Computed values

* TiSnSe$_2$Te$_2$ [No. 6]: PBE+D3(BJ) ⟨d⟩ from the Sn site to its 6 NNs 2.862 Å
* Cs2Pb2Cl3I3 [P-4m2], at 1.5 GPa: r²SCAN+rVV10 volume per atom 40 A^3/atom
* rutile-type ruthenium dioxide: WC volume per atom 10 A^3/atom; vs experiment: volume = 10.46 Å³/atom (diffraction)
* MgMnGe$_4$ [No. 140]: PBE largest single-site spin moment (m$_{max}$) 0.450 μ_B
* ScHf$_2$Nb [No. 25], -1.5% biaxial strain in the (001) plane: MACE-MPA-0 (machine-learned potential) volume per atom 21 A^3/atom
* Ti2CN [Cmmm], +1.5% shear strain between [100] and [010]: r²SCAN DOS within ~0.4 eV of E$_F$ 0.294 states/eV per atom, strain energy per atom 1.497 meV/atom, τ$_{shear}$ 3.268 GPa
* Ge$_3$P$_4$ [No. 159]: AM05 calculated band gap 0.1 eV
* GaAlPSb [R3m]: rVV10 (remark: doubtful) DOS within ~0.2 eV of E$_F$ 0.047 states/eV per atom
* GaAl$_5$P$_3$Sb$_3$ [No. 8]: LDA lowest zone-center optical phonon frequency (negative if imaginary) 43.97 cm-1
* baddeleyite titanium dioxide, -0.8% biaxial strain in the (001) plane: PBEsol volume per atom 9 A^3/atom; vs experiment: unstrained TiO2 (P21/c): volume = 8.68 Å³/atom (diffraction)
* SiGe [P3m1], +2% biaxial strain in the (0001) plane: Tersoff (force field) volume per atom 22 A^3/atom
* PbZnSiS$_4$ [No. 160], at 6 GPa: optB88-vdW volume per atom 21 A^3/atom
* BaAl$_4$ [No. 139]: CHGNet 0.3.0 (machine-learned potential) volume per atom 24 A^3/atom
* Hf$_3$V$_2$CN$_4$ [No. 166]: PET-OMat-S (machine-learned potential) lowest zone-center optical phonon frequency (negative if imaginary) 76.17 cm-1
* Hf$_2$VTiO$_8$ [No. 115]: PBEsol formation energy from the elements -3.1 eV per atom
* Sn$_5$MgO$_6$ [No. 6]: r²SCAN+D3(BJ) formation energy from the elements -1.6 eV per atom
* MnRu$_2$Al [No. 139], -3% biaxial strain in the (001) plane: LDA DOS within ~0.4 eV of E$_F$ 0.535 states/eV per atom, largest single-site spin moment (m$_{max}$) 2.295 μ_B
* VTaC$_2$ [No. 141], +1% uniaxial strain along [100]: PBEsol DOS within ~0.2 eV of E$_F$ 0.501 states/eV per atom, strain energy per atom 2.079 meV/atom, uniaxial tensile stress (negative in compression) 6.490 GPa
* MgZnPF [No. 187]: PBE+D3 effective mass of electrons 0.28 m_0
* ScAl$_2$BN$_4$ [No. 8], at 6 GPa: r²SCAN calculated smallest direct gap 2.419 eV
* ordered Sc$_{0.25}$Ga$_{0.75}$N [No. 221], +1% biaxial strain in the (110) plane: PBEsol lowest zone-center optical phonon frequency (negative if imaginary) 102.5 cm-1
* GaIn$_2$SbAs$_2$ [No. 119]: PET-MAD-S 1.6+D3(BJ) (machine-learned potential) formation energy from the elements -0.3 eV per atom
* ordered Ta$_{0.8}$Nb$_{0.2}$C [No. 12]: LDA calculated band gap 0.0 eV
* ordered Mg$_{0.375}$Cd$_{0.625}$O [No. 6]: PBEsol ⟨d⟩ from the Cd site to its 4 NNs 2.191 Å